LDA run on CrMo2WC4 (space group Cm, #8) finished: mean density of states in a window of roughly ±0.4 eV centred on EF = 0.262 states/eV per atom
AM05 run on Rb3TaS4 (space group I-43m), on the lattice of Rb3TaSe4 finished: calculated Eg = 2.60 eV
vdW-DF-cx run on Bi4RuBr2 (space group I4/m, #87), (110) plane strained biaxially by +3% (remark: doubtful: the cells may differ in a second way, such as a distortion that only some of them made, so their differences needn't come from the stated change) finished: direction-averaged hole mass mh (harmonic mean) = 0.835 m₀
r²SCAN+D3(BJ) run on 1T-PtS2, (10-10) plane strained biaxially by +2% finished: volume = 19.1 Å^3/atom; vs measured: unstrained PtS2 (P-3m1): volume = 18.26 Å³/atom (diffraction)
OFR2 run on Al4Pd5Mg (space group P4/mmm, #123), (100) plane strained biaxially by -2% finished: calculated Eg = 0.00 eV
LDA run on Co5Pt4Mn (space group P4/m, #83) finished: magnetic moment per atom = 1.14 μB/atom
HSE06 run on HfTi2CrC2N2 (space group Cm, #8), Cm site ordering, fraction of unlike pairs = 29% finished: largest atomic spin magnetic moment = 2.726 Bohr magnetons
r²SCAN run on Mn5CrTi6 (space group Cmmm, #65) (remark: doubtful) finished: calculated density = 6.013 g cm⁻³, mean distance to the closest neighbouring atom = 2.607 Å, a-axis length = 4.306 Å, lattice parameter b = 12.91 Å, c = 6.098 Å, ⟨dNN⟩ (Mn site, 8-fold coordination) = 2.641 Å
HSE06 run on Li2SiSO6 (space group R3) finished: elastic stiffness coefficient c13 = 8.08 GPa, elastic stiffness coefficient c33 = 137.4 GPa, elastic stiffness coefficient c44 = 23.24 GPa, Voigt-Reuss-Hill Poisson ratio ν_VRH = 0.255
HSE06 run on Zr3Cd2O8 (space group C2/m, #12) finished: calculated Eg = 4.81 eV
WC run on NiFe (space group Pm-3m, #221) finished: magnetic moment per atom = 1.72 μB/atom; vs measured: Fe0.5Ni0.5 (alloy, Fm-3m): saturation moment per atom = 1.69 μB (experimental value quoted from Swartzendruber et al.)
vdW-DF2 run on AlSb (space group P6_3/mmc, #194) finished: volume = 26.7 Å^3/atom; vs measured: AlSb (F-43m): volume = 28.86 Å³/atom (diffraction)
HISS run on Al2Ga2As3Sb (space group P3m1, #156) finished: CBM effective mass = 0.12 m₀
HSE06 run on Mo8W2Nb (space group C2/m, #12) finished: volume = 15.7 Å^3/atom
rev-vdW-DF2 run on SnAgAs (space group R-3m, #166) finished: mean density of states in a window of roughly ±0.2 eV centred on EF = 0.312 states/eV per atom
PBEsol+DMFT run on Co4Ga3Ge (space group R-3m), on the lattice of Co4Ga3Sn finished: calculated Eg = 0.00 eV
HSE06 run on GaAlAs2 (space group P3m1) finished: volume = 22.9 Å^3/atom
r²SCAN+D3(BJ) run on BiSe2 (space group C2/m, #12), +1.5% biaxial strain parallel to (001), zero out-of-plane strain (remark: doubtful) finished: CBM effective mass = 0.22 m₀
PBEsol run on Ca4TiN4 (space group P-1), -1% uniaxial strain along [001] finished: volume = 15.3 Å^3/atom; vs measured: unstrained Ca4TiN4 (P-1): volume = 15.77 Å³/atom (diffraction)
r²SCAN run on Cu3Mn3Se8 (space group R-3m, #166), uud state finished: magnetic moment per atom = 0.21 μB/atom
rVV10 run on CTe2 (space group Pbcn) (remark: doubtful) finished: CBM effective mass = 0.59 m₀
PBEsol+DMFT run on RuMo15 (space group Pm-3m, #221) finished: calculated Eg = 0.00 eV
MACE-MPA-0 (machine-learned potential) run on B5AlSb3As3 (space group P3m1, #156) (remark: without LO-TO splitting) finished: highest phonon wavenumber at q = 0 (without LO–TO splitting) = 525 cm-1
r²SCAN run on SnMn16Ge (space group C2/m, #12), +1.2% [010] uniaxial strain (remark: doubtful: the average over energy may be far from the value at the Fermi level itself, and can even change the other way) finished: mean density of states in a window of roughly ±0.4 eV centred on EF = 1.066 states/eV per atom